- hexagonal MoN (P6_3/mmc, no. 194), S_N defect, 1 in 16: GGA-PBE mean density of states in a window of roughly ±0.4 eV centred on EF 0.434 states/eV per atom
- β-GaSe, free-standing 2D crystal, 3 layers: PBEsol+D3(BJ) electron affinity 3.9 eV; vs observed: GaSe (phase not stated): electron affinity 3.35 eV
- rhombohedral Zr2BC (R-3m, no. 166), (10-10)-oriented surface, 5.8 Å film: AM05 mean density of states in a window of roughly ±0.2 eV centred on EF 0.672 states/eV per atom
- monoclinic ordered Ta1.5Nb0.5O5 (Pm, no. 6), neutral V_O defect (site 7 of 10), 28-atom cell: GGA-PBEsol calculated max. energy gap near EF 2.561 eV, calculated gap between the highest occupied and lowest unoccupied levels 0.399 eV
- trigonal ordered In0.5Al0.5Sb (P3m1, no. 156), (11-20)-oriented surface, 8.9 Å film: r²SCAN surface energy σ 0.5 J/m²
- ordered GaSe0.5S0.5, free-standing 2D crystal: HSE calculated max. energy gap near EF 2.918 eV, calculated gap between the highest occupied and lowest unoccupied levels 2.918 eV
- trigonal Sn3GeS4Se4 (P3m1, no. 156), free-standing 2D crystal, 1 layer: vdW-DF-C09 CBM effective mass 0.37 m_0
- HfSSe (P3m1), sheet, 2 layers: PBE+D3(BJ) ionization potential (IP) 5.7 eV
- L12 TiPd3: GGA-PBEsol cell length a 3.869 angstrom; vs observed: a = 3.82 Å (diffraction)
- β-Ge3N4, (0001)-oriented surface, 7.7 Å film: GGA-PBE calculated minimum vertical band gap 0.860 eV
- TaNbO5 (P21/m), neutral Nb interstitial, 28-atom cell: r²SCAN (remark: doubtful: the moment doesn't fit the electron count, so bands are partly filled on this k-mesh) total magnetization of the cell 0.888 Bohr magnetons, highest spin magnetic moment among all atomic sites 0.385 Bohr magnetons
- ferroelectric LiTaO3 (R3c, no. 161), (11-20)-oriented surface, 5.2 Å film: GGA-PBE electron affinity 2.4 eV
- InGa2As2Sb (P3m1), (11-20) surface, 4.3 Å film: GGA-PBEsol electron affinity 3.6 eV
- SnSSe (Cm), sheet, 1 layer: r2SCAN+D3(BJ) cleavage energy 0.3 J/m²
- tetragonal Zn2C (P4_2/mnm, no. 136), (001)-oriented surface, 6.6 Å film: optB86b-vdW mean density of states in a window of roughly ±0.2 eV centred on EF 0.214 states/eV per atom
- rhombohedral WSSe (R3m, no. 160), free-standing 2D crystal, 4 layers: LDA (remark: doubtful: the gap is so narrow that the bands may be crossed or inverted) calculated minimum vertical band gap 0.334 eV; vs observed: WSSe (alloy, P63/mmc): optical gap 1.77 eV (1 layer, micro-photoluminescence peak)
- InGa4PAs4 (Cm): PBEsol+D3 calculated gap between the highest occupied and lowest unoccupied levels 0.167 eV
- orthorhombic HgSO4 (Pmn2_1, no. 31), (100)-oriented surface, 6.6 Å film: LDA ionization potential (IP) 7.7 eV
- trigonal Pt2SSe2Te (P3m1, no. 156), P_S defect, 1 in 4: PBE+D3(BJ) cell length a 3.800 angstrom, c-axis lattice parameter 9.587 angstrom, ⟨d⟩ from the doped site to its 3 NNs 2.465 angstrom, volume change per atom -0.456 %
- trigonal NbWSSe3 (P3m1, no. 156), neutral W_Se defect (site 2 of 3), 24-atom cell, from the pure elements: vdW-DF2 (remark: doubtful: it includes the strain energy of another functional's geometry) defect formation enthalpy ΔHf 4.2 eV
- r-BN, free-standing 2D crystal, 2 layers: vdW-DF2 (remark: doubtful) ionization potential (IP) 6.0 eV
- rhombohedral Ga4AlP2As3 (R3m, no. 160): optB88-vdW CBM effective mass 0.08 m_0
- monoclinic Sn3PtSe8 (P2/m, no. 10), neutral V_Se defect (site 3 of 4), 24-atom cell: PBEsol0 calculated max. energy gap near EF 1.583 eV, calculated gap between the highest occupied and lowest unoccupied levels 1.583 eV
- B27 TiSi, (001)-oriented surface, 7.5 Å film: GGA-PBEsol mean density of states in a window of roughly ±0.2 eV centred on EF 1.056 states/eV per atom